compound	symmetry	case	theory	remark	top optical phonon [cm⁻¹]	measured
In6Se7	P2_1/m, monoclinic	-	PET-OMat-S (machine-learned potential)	without LO-TO splitting	203	-
AlNbO4	Pnc2	-2.25% biaxial strain in the (100) plane, other dimensions held	MACE-MPA-0 (machine-learned potential)	without LO-TO splitting	880	-
B2 AuMg	Pm-3m, cubic	+2.4% [001] uniaxial strain	PET-OMat-S (machine-learned potential)	without LO-TO splitting	188	-
rock-salt HfC	-	under biaxial strain of -1% in the (001) plane	PET-OMat-S (machine-learned potential)	without LO-TO splitting	401	-
cubic BP	-	-	PBEsol	without LO-TO splitting	811	highest zone-centre phonon 794 cm⁻¹ (zinc blende, 300 K, Raman scattering)
In4ScAlN6	P3m1, trigonal	external pressure of 20 GPa	PET-OMat-S (machine-learned potential)	without LO-TO splitting	819	-
CuPt-ordered In2PAs	R3m	-1% uniaxial strain along [0001]	PBE+D3(BJ)	without LO-TO splitting	306	-
YSc2GaN4	I4/mmm, tetragonal	-	r2SCAN+D3(BJ)	without LO-TO splitting	542	-
InGaS2	-	2D sheet, strained -2% along both in-plane axes	PBE	without LO-TO splitting	334	-
hexagonal La2O3	P-3m1	-	PBE+D3(BJ)	without LO-TO splitting	439	highest zone-centre phonon 408 cm⁻¹ (single crystal, Raman spectroscopy)
WMo	Cmmm, orthorhombic	(010) plane strained biaxially by +1.5%, remaining dimensions unchanged	PBE	without LO-TO splitting	227	-
VRu2IrO8	Cmm2, orthorhombic	-	PET-OMat-S (machine-learned potential)	without LO-TO splitting	665	-
vacancy-ordered double perovskite Cs2SnI6	-	under biaxial strain of -3% in the (001) plane	r²SCAN	without LO-TO splitting	165	-
InSbSTe2	R3m	-	PET-OMat-S (machine-learned potential)	without LO-TO splitting	231	-
As	Cmce	at 0.5 GPa	r2SCAN+rVV10	doubtful: it relaxed to a cell whose proportions differ from the given one's by over 8%; without LO-TO splitting	270	As (Cmce) at ambient pressure: highest zone-centre phonon 254.5 cm⁻¹ (295 K, Raman)
ZrSSe	P3m1, trigonal	-	optB88-vdW	without LO-TO splitting	303	-